Computed values

formula, symmetry, case, theory, result, measured
TiWCo6, P4/mmm, +0.75% biaxial strain in the (001) plane, PBE, length of lattice vector a 5.095 Å; lattice parameter c 3.562 Å; D_calc 10.51 g/cm3; average nearest-neighbour interatomic distance 2.529 Å; shortest Ti–neighbor distance in the first coordination shell 2.541 Å; first-shell Ti bond distance (max.) 2.548 Å, -
FePtNi6, "Fm-3m, no. 225", +1% biaxial strain in the (111) plane, PBE, length of lattice vector a 7.243 Å; D_calc 10.54 g/cm3; average nearest-neighbour interatomic distance 2.547 Å; shortest Pt–neighbor distance in the first coordination shell 2.547 Å; first-shell Pt bond distance (max.) 2.575 Å; relative change in the (111) interplanar spacing -0.628 %, -
RbKRe4As4, "C2/m, no. 12", -, LDA, length of lattice vector a 15.10 Å; lattice constant b 3.953 Å; lattice parameter c 7.294 Å; D_calc 9.124 g/cm3; average nearest-neighbour interatomic distance 2.653 Å; angle β between the conventional lattice vectors a and c 102.1 deg, -
In5P3As2, "R3m, no. 160", -1.2% biaxial strain in the (0001) plane, PBEsol, length of lattice vector a 4.166 Å; lattice parameter c 52.03 Å; D_calc 5.204 g/cm3; average nearest-neighbour interatomic distance 2.555 Å; shortest P–neighbor distance in the first coordination shell 2.542 Å; first-shell P bond distance (max.) 2.549 Å, -
FeCo9, "Amm2, no. 38", -, PBE, length of lattice vector a 4.061 Å; lattice constant b 2.497 Å; lattice parameter c 21.60 Å; D_calc 8.887 g/cm3; average nearest-neighbour interatomic distance 2.482 Å; shortest Fe–neighbor distance in the first coordination shell 2.495 Å, -
cubic RbSnI3, -, -, r²SCAN, length of lattice vector a 6.225 Å; D_calc 4.026 g/cm3; average nearest-neighbour interatomic distance 3.370 Å, -
LaCrGe3, "P6_3/mmc, no. 194", spins alternating (0001) planes, PBE, length of lattice vector a 6.217 Å; lattice parameter c 5.814 Å; D_calc 6.975 g/cm3; average nearest-neighbour interatomic distance 2.647 Å, "LaCrGe3 (P63/mmc): a = 6.198, c = 5.765 Å (polycrystal, 295 K, powder X-ray diffraction)"
RbAgIn2Br8, P-1, at 2 GPa, r²SCAN, length of lattice vector a 6.800 Å; lattice constant b 7.247 Å; lattice parameter c 7.260 Å; D_calc 5.028 g/cm3; average nearest-neighbour interatomic distance 2.689 Å; shortest In–neighbor distance in the first coordination shell 2.553 Å, -